DFT results

Calculations on Al3AsSb2 (P3m1, no. 156) (-2% biaxial strain in the (10-10) plane) with revTPSS yield a volume of 26.6 Å³ per atom.

Calculations on GaAl5PAs5 (P3m1, no. 156) (-0.75% biaxial strain in the (0001) plane) with SevenNet-l3i5 (machine-learned potential) yield an energy relative to the unstrained cell of 0.545 meV/atom and a mean in-plane stress, positive in tension of -0.645 GPa.

Calculations on V2AlC MAX phase (P6_3/mmc, no. 194) (+1% biaxial strain in the (0001) plane) with PET-OMAD-S (machine-learned potential) yield an energy relative to the unstrained cell of 2.393 meV/atom and a mean in-plane stress, positive in tension of 3.231 GPa.

Calculations on ZrSi3O8 (P3, no. 143) (-0.8% uniaxial strain along [0001]) with r²SCAN yield a volume of 18.3 Å³ per atom.

With r²SCAN, we obtain for ordered Ge0.7Si0.3 (R3m, no. 160) a mean electron mass of 0.23 electron masses.

With r²SCAN, we obtain for La2Mn3Ir3Ge4 (P2/m, no. 10) (+1.5% biaxial strain in the (001) plane, other dimensions held) a net moment of 0.77 μB per atom.

Calculations on Zr2V2GeSi (P4mm) with PET-OMat-S (machine-learned potential) yield a volume of 16.7 Å³ per atom.

Calculations on rock-salt CaS (Fm-3m) (-0.75% biaxial strain in the (001) plane) with optB88-vdW yield a hole mass (harmonic mean over directions) of 0.496 m_e, an energy relative to the unstrained cell of 1.433 meV/atom and a mean in-plane stress, positive in tension of -1.208 GPa.

Calculations on In2Ga2PBi3 (Pmm2, no. 25) with GGA-PBEsol yield a density of states within about 0.2 eV of the Fermi level of 0.105 states/eV per atom.

With GGA-PBE, we obtain for Mo2RuIrO8 (Cmmm, no. 65) a volume of 11.1 Å³ per atom.

With PW91, we obtain for a 2D form of VSSe a net moment of 0.32 μB per atom.

Calculations on GaAlO3 (R32, no. 155) (R32 order with 88% unlike pairs) with GGA-PBEsol yield a calculated band gap of 3.96 eV. As measured, GaAlO3 (alloy, R-3c) has a band gap of 6.45 eV (film, XPS energy-loss onset).

With GGA-PBE, we obtain for BaSrZr2O6 (P4/mmm, no. 123) (+1.5% biaxial strain in the (001) plane, other dimensions held) a calculated band gap of 3.10 eV.

With GGA-PBEsol, we obtain for WS3 (P4/ncc) (at 6 GPa) a volume of 19.9 Å³ per atom.

With PET-OMAD-S (machine-learned potential), we obtain for SiGeC4N8 (P-43m, no. 215) a volume of 22.2 Å³ per atom.

Calculations on Cu3Au-type HfRh3 with GGA-PBEsol yield a density of states within about 0.2 eV of the Fermi level of 0.856 states/eV per atom, a mean Fermi velocity of 4.394 10⁵ m/s and a melting point of 2294 K. When HfRh3 (Pm-3m) is measured, the melting point is 2278 K (quoted from Okamoto's review of the experimental Hf-Rh phase diagram).

Calculations on Ti2CN (Pmm2) (+2.4% biaxial strain in the (100) plane, other dimensions held) with PET-OMat-S (machine-learned potential) yield an energy relative to the unstrained cell of 17.66 meV/atom and a mean in-plane stress, positive in tension of 10.73 GPa.

With rSCAN, we obtain for ordered Ge0.125Sn0.875 (P-43m, no. 215) a density of states within about 0.2 eV of the Fermi level of 0.055 states/eV per atom.

Calculations on MnTa (Pmmn, no. 59) with revPBE (remark: not the ground state) yield a calculated band gap of 0.00 eV.

With r²SCAN, we obtain for RuNiCuAl (P4mm, no. 99) (remark: doubtful: it includes the strain energy of another functional's geometry) an energy of formation of -0.22 eV per atom.

Calculations on bcc Ta with GGA-PBEsol yield a density of states within about 0.2 eV of the Fermi level of 1.305 states/eV per atom, a mean Fermi velocity of 6.148 10⁵ m/s and a melting point of 2962 K. Measurements on it find a melting point of 3027 °C.

With PET-OMat-S (machine-learned potential), we obtain for ordered Si2.25Ge0.75N4 (P1, no. 1) (-0.5% biaxial strain in the (100) plane) a volume of 11.1 Å³ per atom.

Calculations on Hf3Zr3Al6C10 (P-3m1, no. 164) (-3% uniaxial strain along [0001], other dimensions held) with GGA-PBEsol yield a mean distance to the nearest neighbour of 2.110 Å, a shortest distance from Al to its first shell of neighbours of 1.919 Å and a longest distance from Al to its first shell of neighbours of 2.038 Å.

With GGA-PBE, we obtain for YInSi2O7 (C2, no. 5) a density of 4.372 g/cm³, a mean distance to the nearest neighbour of 1.747 Å, a lattice constant a of 6.820 Å, a lattice constant b of 8.885 Å, a lattice constant c of 4.763 Å and a β of the conventional cell of 101.8 °.